Simulation summary

| Formula | Symmetry | System | Theory | Remark | Result | expt. |
|---|---|---|---|---|---|---|
| trigonal ordered Al<sub>0.75</sub>Ga<sub>0.25</sub>N | P3m1, #156 | P = 4.5 GPa | HSE06@PBE | - | computed lowest direct bandgap 4.649 eV | Al0.75Ga0.25N (alloy, wurtzite, P63mc): band gap = 5.25 eV (film, 300 K, deep-UV photoluminescence) |
| orthorhombic ordered In<sub>0.5</sub>Al<sub>0.5</sub>P<sub>0.5</sub>Sb<sub>0.5</sub> | Pmm2, #25 | P = 1 GPa | PBEsol | - | computed energy gap 0.00 eV | - |
| orthorhombic ordered AlP<sub>0.2</sub>As<sub>0.6</sub>Sb<sub>0.2</sub> | Imm2, #44 | (001)-plane biaxial strain: +2.4%, cell clamped out of plane | PBE | - | average nearest-neighbor distance 2.527 Å; d<sub>min</sub>(P–first shell) 2.471 Å; largest P–ligand distance in the first coordination shell 2.475 Å | - |
| tetragonal ordered KTa<sub>0.5</sub>Nb<sub>0.5</sub>O<sub>3</sub> | P4/mmm, #123 | - | rev-vdW-DF2 | - | average volume per atom 12.9 Å^3/atom | - |
| monoclinic Sr<sub>2</sub>MgTeO<sub>6</sub> | C2/m, #12 | - | PBEsol | - | ΔH<sub>f</sub> -2.44 eV atom⁻¹ | - |
| cubic CuZnH<sub>3</sub> | Pm-3m, #221 | P = 12 GPa | PBEsol | - | total DOS at the Fermi energy 0.219 states/eV per atom | - |
| fcc palladium | - | - | PBE | - | incompressibility 170 GPa | bulk modulus = 180 GPa (fcc) |
| Ag2PdSn | P3m1 | on the lattice of Ag2CuSn | PBEsol | doubtful | mean Fermi velocity ⟨v<sub>F</sub>⟩ 7.920 10⁵ m/s | - |
| trigonal ordered In<sub>0.5</sub>Al<sub>0.5</sub>N | P3m1, #156 | - | LDA | - | energy difference ΔE with respect to the P-6m2 phase -260.0 meV per atom | - |
| monoclinic CdMnSe<sub>2</sub> | Cm, #8 | +1.5% axial strain in the [001] direction | LDA | - | magnetic moment per atom 0.00 μB/atom | - |
| rhombohedral MnZnTe<sub>2</sub> | R3m, #160 | - | PBEsol | not the ground state | maximum site-projected spin moment 4.119 μ_B; energy difference ΔE with respect to the P-3m1 phase -86.87 meV per atom | - |
| rhombohedral RuCo | R-3m, #166 | - | PBEsol | not the ground state | density of states within about 0.2 eV of the Fermi energy 1.394 states/eV per atom; mean Fermi velocity ⟨v<sub>F</sub>⟩ 4.039 10⁵ m/s; spin polarization near E<sub>F</sub> 2.75 %; maximum site-projected spin moment 0.617 μ_B | - |